| crystal | symmetry | case | theory | remark | highest zone-center phonon [cm⁻¹] | experiment |
|---|---|---|---|---|---|---|
| Ga2CS | I-42d | - | r2SCAN | without LO-TO splitting | 704 | - |
| Hg3Mg3S5Te | P3m1 | - | MACE-MPA-0 (machine-learned potential) | without LO-TO splitting | 355 | - |
| 4H-SnS2 | P63mc | +1% biaxial strain in the (0001) plane | r2SCAN+D3(BJ) | without LO-TO splitting | 357 | unstrained SnS2 (P-3m1): highest zone-centre phonon 339 cm⁻¹ (single crystal, room-temperature far-infrared reflectivity) |
| Au2HgSiSSe3 | Cm | on the lattice of Ag2HgSiSSe3 | PBEsol | without LO-TO splitting | 462 | - |
| tetragonal AgAu5Zn2 | I4/mmm | - | r2SCAN | without LO-TO splitting | 179 | - |
| hexagonal CuNiSb2Sr2 | P-6m2 | - | HISS+SOC | without LO-TO splitting | 201 | - |
| Mo3PtSe8 | R-3 | - | r2SCAN | without LO-TO splitting | 223 | - |
| orthorhombic AsCdPSn | I2_12_12_1 | +1% biaxial strain in the (100) plane | PET-OMAD-S (machine-learned potential) | without LO-TO splitting | 316 | - |
| hexagonal RbS2Y | P6_3/mmc | +1.5% biaxial strain in the (10-10) plane | PET-OMat-S (machine-learned potential) | without LO-TO splitting | 297 | - |
| CaO | - | - | LDA | without LO-TO splitting | 292 | highest zone-centre phonon 295 cm⁻¹ (infrared dielectric response) |
| Hg4CdSe2Te3 | Imm2 | on the lattice of Hg4ZnSe2Te3 | PBEsol | without LO-TO splitting | 187 | - |
| rhombohedral CNi3 | - | - | r2SCAN | without LO-TO splitting | 687 | - |
| cubic AlOSc3 | Pm-3m | - | PET-OMAD-S (machine-learned potential) | without LO-TO splitting | 530 | - |
| monoclinic Ag3F7Hf | Cm | - | HSE06 | without LO-TO splitting | 549 | - |
| tetragonal Al2CoNi | P4/mmm | - | r2SCAN | without LO-TO splitting | 392 | - |
| chalcopyrite As2CdSn | - | - | SG4 | without LO-TO splitting | 225 | - |
| hexagonal Ti | P6/mmm | -1.5% uniaxial strain along [0001] | r2SCAN | without LO-TO splitting | 239 | - |
| rhombohedral BiFO | R-3m | - | r2SCAN | without LO-TO splitting | 496 | - |
| Nb5Mo3 | P4/mmm | at 1.5 GPa | PET-OMat-S (machine-learned potential) | without LO-TO splitting | 250 | - |
| monoclinic ordered Cs0.25Rb0.75Cl2 | Cm | - | PET-OMAD-S (machine-learned potential) | without LO-TO splitting | 343 | - |
| CoPtCu | P4/nmm | - | PBEsol | without LO-TO splitting | 263 | - |
| monoclinic AsB4N2P | Pm | at 4.5 GPa | PBEsol | without LO-TO splitting | 1033 | - |
| TaPt | Pmma | +1% uniaxial strain along [001] | EAM (force field) | doubtful: it relaxed to a cell whose proportions differ from the given one's by over 8%; without LO-TO splitting | 162 | - |
| hexagonal B4CaNb | P6/mmm | - | SevenNet-0 (machine-learned potential) | without LO-TO splitting | 704 | - |